formula; symmetry; case; method; remark; result; experimental value
anti-K2NiF4-type Ca4Bi2O; -; uniaxial strain ε = -3% along [001]; GGA-PBEsol; doubtful; "average high-frequency dielectric constant 11.58; orientationally averaged refractive index in the long-wavelength limit 3.403"; -
YIr5; P6/mmm; -; r²SCAN+SOC; -; N(E) within ~0.2 eV of E_F 1.135 states/eV per atom; -
cubic BaTiO3; Pm-3m; -1.2% uniaxial strain along [111]; HSE03; -; calculated E_g (direct) 2.945 eV; unstrained BaTiO3 (Pm-3m): band gap 3.41 eV (thermal gap from high-temperature equilibrium conductivity (above 600 C), conductivity minimum vs PO2)
GaAl2Sb3; I-4m2; -; HSE06@PBE; -; calculated E_g (direct) 1.313 eV; -
zinc-blende GaP; F-43m; +1.6% biaxial strain in the (001) plane; MACE-MPA-0 (machine-learned potential); without LO-TO splitting; highest optical phonon frequency at Γ 326 1/cm; unstrained GaP (F-43m): highest zone-centre phonon 364.2 cm⁻¹ (far-infrared ellipsometry)
Sc3PbC; Pm-3m; (001) biaxial strain, ε = -0.75%; PET-MAD-S 1.6 (machine-learned potential); -; "ΔE vs. the undeformed cell 1.402 meV atom⁻¹; half-trace of the in-plane stress tensor (compression negative) -1.665 GPa"; -
Ga2AsBi; P-4m2; (110) biaxial strain, ε = -1.5%; AM05; -; V/N 27.3 Å^3/atom; -
chalcopyrite ZnSiAs2; -; -; PBEsol+U; -; V/N 21.1 Å^3/atom; -
Cd2MoC2; Imm2; -; GGA-PBEsol; -; ΔE_f 1.00 eV atom⁻¹; -
Fe4Co3Ni; P4/mmm; P4/mmm chemical order, 50% hetero-pairs; EAM (force field); -; E − E(Im-3m ordering) 0.153 meV atom⁻¹; -
Sr2Hg4CdIn; R-3m; -; PET-MAD-S 1.6 (machine-learned potential); -; frequency of the lowest Γ-point optical mode (negative values denote imaginary frequencies) 27.78 1/cm; -
Sm2TiAlO6; R-3; -; GGA-PBE; -; calculated band gap 0.00 eV; -
GeSi11; Pmm2; -; GLLB-SC; -; calculated E_g (direct) 1.154 eV; -
MgZrOs2C4; P4mm; (110) biaxial strain, ε = +1%; CHGNet 0.3.0 (machine-learned potential); -; "ΔE vs. the undeformed cell 2.001 meV atom⁻¹; half-trace of the in-plane stress tensor (compression negative) 2.649 GPa"; -
Sn2AsBr; Amm2; at 1 GPa; rVV10; -; "longest Sn–X distance (X = first-shell neighbor) 3.146 Å; volume change -3.131 %"; -
GeZnTe2; I4/mcm; cell parameters taken from SnZnTe2; LDA (VWN); -; N(E) within ~0.2 eV of E_F 0.508 states/eV per atom; -
ScAlO3; R3c; +1% uniaxial strain along [1-100]; SCAN; -; harmonic average of the effective mass of holes over crystal directions 1.085 m_0; -
NbWS4; Cm; uniaxial strain ∥ [001]: +2.4%, transverse dimensions constant; PBE+D3(BJ); -; "N(E) within ~0.2 eV of E_F 0.441 states/eV per atom; ΔE vs. the undeformed cell 6.145 meV atom⁻¹; σ_uniaxial (tensile > 0) 4.937 GPa"; -
Ge5C3; Pmm2; -; GFN1-xTB (tight binding); -; frequency of the lowest Γ-point optical mode (negative values denote imaginary frequencies) 56.29 1/cm; -
Si2GeSn; R3m; -; GGA-PBEsol; -; V/N 24.0 Å^3/atom; -
SrAl2ZrO6; I-42m; at 2.5 GPa; GGA-PBEsol; -; "lattice parameter a 5.166 Å; lattice constant c 7.480 Å; mass per unit volume 5.470 g/cc; nearest-neighbor distance averaged over all atoms 1.971 Å; minimum first-shell coordination distance d_min of Al 1.870 Å; longest Al–X distance (X = first-shell neighbor) 1.904 Å"; -
HfSnS2Se2; P3m1; -; PBE+D3(BJ); -; frequency of the lowest Γ-point optical mode (negative values denote imaginary frequencies) 21.10 1/cm; -
Al4As3Sb; Cm; cell parameters taken from Ga4As3Sb; RPBE+D3; -; calculated band gap 1.07 eV; -
SrBaHf2O6; Fm-3m; -; SevenNet-l3i5 (machine-learned potential); without LO-TO splitting; highest optical phonon frequency at Γ 812 1/cm; -
TiO2; P3_221; cell parameters taken from SnO2; HSE03; -; calculated E_g (direct) 4.876 eV; unstrained TiO2 (anatase, I41/amd): smallest direct gap 3.5 eV
RbCuO; I4/mmm; initial structure: I4/m; revPBE+D3(BJ); -; V/N 21.4 Å^3/atom; volume 22.04 Å³/atom (diffraction)
LuYAg6; R-3m; -; MACE-MPA-0 (machine-learned potential); -; ΔE_f -0.23 eV atom⁻¹; -
2H-CuAlO2; P6_3/mmc; (0001) biaxial strain, ε = -3.6%; rigid-ion Morse (force field); without LO-TO splitting; highest optical phonon frequency at Γ 1015 1/cm; unstrained CuAlO2 (delafossite, R-3m): highest zone-centre phonon 767 cm⁻¹ (powder, Raman spectroscopy)
GaScN2; R-3m; -; GGA-PBE; -; calculated band gap 1.45 eV; -
GeSn4; R-3m; uniaxial strain ε = -1.2% along [010]; GFN1-xTB (tight binding); -; V/N 31.7 Å^3/atom; -
SiGe; I212121; -; r²SCAN; -; "G_H 63.00 GPa; Young's modulus (Voigt–Reuss–Hill average) 151.4 GPa; Hill-averaged Poisson ratio 0.202; H_V (empirical estimate) 9.514 GPa; aggregate compressional wave velocity V_P 6.561 km/s"; -
Pb2ZrTiO6; P4mm; -; r²SCAN; doubtful; lattice constant c 8.494 Å; -